Calculated properties

SCAN predicts that NaTiNBr in No. 160 ((0001) in-plane biaxial strain of +1.5%) (remark: doubtful) has a density of electronic states g(E) within roughly 0.2 eV on either side of the Fermi level of 0.201 states/eV per atom and a spin polarization ratio near the Fermi energy of 98.90 %.
DFT (PBE) predicts that ZrTi2N3 in Immm (+1% biaxial strain in the (010) plane) has a density of electronic states g(E) within roughly 0.2 eV on either side of the Fermi level of 0.433 states/eV per atom, a strain energy per atom of 3.613 meV atom⁻¹ and a mean biaxial stress (tension positive) of 5.437 GPa.
DFT (PBEsol) gives NiCu₉ in No. 187 a density of electronic states g(E) within roughly 0.2 eV on either side of the Fermi level of 0.406 states/eV per atom, a maximum local spin moment of 0.104 Bohr magnetons and a spin polarization ratio near the Fermi energy of -6.96 %.
LDA (VWN) gives MoVS₄ in No. 187 a density of electronic states g(E) within roughly 0.2 eV on either side of the Fermi level of 0.513 states/eV per atom and a maximum local spin moment of 0.000 Bohr magnetons.
DFT (PBEsol) gives Au₂AlBC₂ in No. 187 a density of electronic states g(E) within roughly 0.2 eV on either side of the Fermi level of 0.268 states/eV per atom.
WC gives WTiS₃Se in No. 156 (under an applied pressure of 6 GPa) a density of electronic states g(E) within roughly 0.2 eV on either side of the Fermi level of 0.293 states/eV per atom.
DFT (PBEsol) predicts that Sr₂TiNbO₆ in No. 123 (+2.4% biaxial (110) strain at constant perpendicular cell length) has a density of electronic states g(E) within roughly 0.2 eV on either side of the Fermi level of 0.223 states/eV per atom, a strain energy per atom of 18.01 meV atom⁻¹ and a mean biaxial stress (tension positive) of 9.460 GPa.
DFT (LDA) gives TaMo₂CrN₄ in No. 156 (under an applied pressure of 6 GPa) (remark: doubtful) a density of electronic states g(E) within roughly 0.2 eV on either side of the Fermi level of 0.376 states/eV per atom.
Experiment gives Mn3Sn (P63/mmc) an ordered moment of 3 μB (for Mn, by neutron diffraction). LAK predicts that Mn3Sn in P63/mmc (spins ferromagnetic) has a density of electronic states g(E) within roughly 0.2 eV on either side of the Fermi level of 0.731 states/eV per atom, a spin polarization ratio near the Fermi energy of -54.82 % and a maximum local spin moment of 3.960 Bohr magnetons.
DFT (PBEsol) gives PtNi₂ in No. 71 (-3% [100] uniaxial strain) a density of electronic states g(E) within roughly 0.2 eV on either side of the Fermi level of 1.507 states/eV per atom, a mean carrier speed at the Fermi energy of 2.739 10⁵ m/s, a spin polarization ratio near the Fermi energy of -67.95 %, a maximum local spin moment of 0.703 Bohr magnetons, a strain energy per atom of 11.97 meV atom⁻¹ and a longitudinal stress in uniaxial tension (+) or compression (−) of -11.10 GPa.
DFT (PBE) gives Cu2ZnSiO4 in P-3m1 a density of electronic states g(E) within roughly 0.2 eV on either side of the Fermi level of 0.328 states/eV per atom, a spin polarization ratio near the Fermi energy of -26.00 % and a maximum local spin moment of 0.109 Bohr magnetons.
DFT (r2SCAN) predicts that Mn₂IrCo in No. 12 (under an applied pressure of 7.5 GPa) (remark: not the ground state) has a density of electronic states g(E) within roughly 0.2 eV on either side of the Fermi level of 1.098 states/eV per atom, a mean carrier speed at the Fermi energy of 2.994 10⁵ m/s, a spin polarization ratio near the Fermi energy of -7.39 % and a maximum local spin moment of 2.023 Bohr magnetons.
WC gives BaCuBi in No. 194 (under an applied pressure of 1 GPa) a density of electronic states g(E) within roughly 0.2 eV on either side of the Fermi level of 0.145 states/eV per atom.
DFT (PBEsol) predicts that PdH in No. 225 has a density of electronic states g(E) within roughly 0.2 eV on either side of the Fermi level of 0.234 states/eV per atom and a mean carrier speed at the Fermi energy of 7.733 10⁵ m/s.
WC gives La₂RuAlO₆ in No. 87 a density of electronic states g(E) within roughly 0.2 eV on either side of the Fermi level of 0.429 states/eV per atom, a spin polarization ratio near the Fermi energy of -85.24 % and a maximum local spin moment of 0.533 Bohr magnetons.
WC predicts that ReCoCuPb in F-43m (on the lattice of MnCoCuPb) has a density of electronic states g(E) within roughly 0.2 eV on either side of the Fermi level of 0.899 states/eV per atom, a mean carrier speed at the Fermi energy of 2.420 10⁵ m/s, a spin polarization ratio near the Fermi energy of -7.74 % and a maximum local spin moment of 1.173 Bohr magnetons.
DFT (r2SCAN) gives MnCo₇ in No. 35 (+3% [100] uniaxial strain) a density of electronic states g(E) within roughly 0.2 eV on either side of the Fermi level of 1.054 states/eV per atom, a spin polarization ratio near the Fermi energy of -73.82 % and a maximum local spin moment of 3.367 Bohr magnetons.
DFT (LDA) predicts that Ge2SbGaTe5 in P3m1 (at 2 GPa) has a density of electronic states g(E) within roughly 0.2 eV on either side of the Fermi level of 0.256 states/eV per atom.
DFT (r2SCAN) gives PbSrCuO₃ in No. 44 a density of electronic states g(E) within roughly 0.2 eV on either side of the Fermi level of 0.117 states/eV per atom.
GFN1-xTB (tight binding) gives a sheet of WNbS2Se2 a density of electronic states g(E) within roughly 0.2 eV on either side of the Fermi level of 0.693 states/eV per atom.
DFT (PBEsol) gives Ni₅CuBi₂ in No. 38 a density of electronic states g(E) within roughly 0.2 eV on either side of the Fermi level of 1.024 states/eV per atom.
DFT (PBEsol) predicts that V₃RuCo₂Si₃ in No. 44 (+2.4% biaxial (001) strain at constant perpendicular cell length) has a density of electronic states g(E) within roughly 0.2 eV on either side of the Fermi level of 0.554 states/eV per atom, a strain energy per atom of 19.82 meV atom⁻¹ and a mean biaxial stress (tension positive) of 9.174 GPa.
DFT (PBE) gives Ta₃As₅ in No. 47 (under an applied pressure of 4 GPa) a density of electronic states g(E) within roughly 0.2 eV on either side of the Fermi level of 0.539 states/eV per atom.
DFT (LDA) predicts that rock-salt CuO has a density of electronic states g(E) within roughly 0.2 eV on either side of the Fermi level of 0.679 states/eV per atom and a mean carrier speed at the Fermi energy of 4.942 10⁵ m/s.